Formula; Symmetry; Case; Functional; Remark; Result; lab value
monoclinic Ca3Ga4Al2; C2/m, No. 12; -; r²SCAN; -; density of states within about 0.2 eV of the Fermi energy 0.342 states/eV per atom; -
NpRh2Ge2; I4/mmm; -; HSE; -; "density of states within about 0.2 eV of the Fermi energy 0.314 states/eV per atom; spin polarisation near the Fermi level 4.64 %; maximum spin magnetic moment on a single atom 3.858 μ_B"; -
monoclinic C10H8I2N2Pt; C2/c, No. 15; 4 GPa; HSE03; -; calculated lowest direct bandgap 2.020 eV; -
Y2CoIn8; P4/mmm; -; GAM; -; calculated band gap 0.00 eV; band gap = 0 eV (a metal, no gap)
triclinic ScICl; P1, No. 1; +1.5% (001) biaxial strain, out-of-plane dimension fixed; LDA; doubtful: the average over energy may be far from the value at the Fermi level itself, and can even change the other way; density of states within about 0.4 eV of the Fermi energy 0.730 states/eV per atom; -
monoclinic Mg2TaN3; C2/c, No. 15; uniaxial [010] strain of -0.75%; GGA-PBEsol; -; atomic volume 12.2 Å3/atom; -
21R-SiC; -; sheared by +2.25% between the [1-100] and [0001] axes; r²SCAN; -; calculated lowest direct bandgap 3.327 eV; unstrained SiC (3C, F-43m): smallest direct gap = 6.0 eV (298 K)
triclinic C17H15NO4; P1, No. 1; -; r2SCAN+D3(BJ); doubtful: the cell isn't fully relaxed; calculated band gap 2.66 eV; -
B2 CoSi; -; non-spin-polarized; rVV10; -; calculated band gap 0.00 eV; -
rhombohedral NiCo2TiO6; R3, No. 146; -; optB88-vdW; -; maximum spin magnetic moment on a single atom 1.373 μ_B; -
Ir3RuO8; Immm; +2% uniaxial strain along [100]; r²SCAN; -; "maximum distance from Ru to its first-shell neighbors 2.001 Å; avg. transverse strain εT -0.636 %"; -
MgZr3C2; P63/mmc; -; r²SCAN; -; ΔHf -0.76 eV atom⁻¹; -